Calculated properties

With r2SCAN+U, we obtain for RbCrF4 (space group P4/mbm) a largest atom-resolved magnetic moment of 2.37 Bohr magnetons, a magnetization of 0.00 T and an energy of the lowest non-ferromagnetic order relative to the ferromagnetic state of -9 meV per magnetic atom.
Calculations on LaMnPO (space group P4/nmm) with r2SCAN+rVV10 yield a largest atom-resolved magnetic moment of 3.69 Bohr magnetons, a magnetization of 0.00 T and an energy of the lowest non-ferromagnetic order relative to the ferromagnetic state of -530 meV per magnetic atom. Experiment gives LaMnPO (P4/nmm) an ordered moment of 3.28 μB (ZrCuSiAs type tetragonal, powder, for Mn, neutron diffraction).
Calculations on TiCrGeC (space group P6_3mc) with r2SCAN meta-GGA yield a largest atom-resolved magnetic moment of 1.97 Bohr magnetons, a magnetization of 0.00 T, an absolute value of the spin polarization at E_F of 0.0 % and an energy of the lowest non-ferromagnetic order relative to the ferromagnetic state of -36 meV per magnetic atom.
Calculations on Sr3CoO5 (space group P6_3mc) with r2SCAN+U (remark: the magnetic order is undecided) yield a largest atom-resolved magnetic moment of 3.02 Bohr magnetons, a magnetization of 0.39 T and an energy of the lowest non-ferromagnetic order relative to the ferromagnetic state of 0.0 meV per magnetic atom.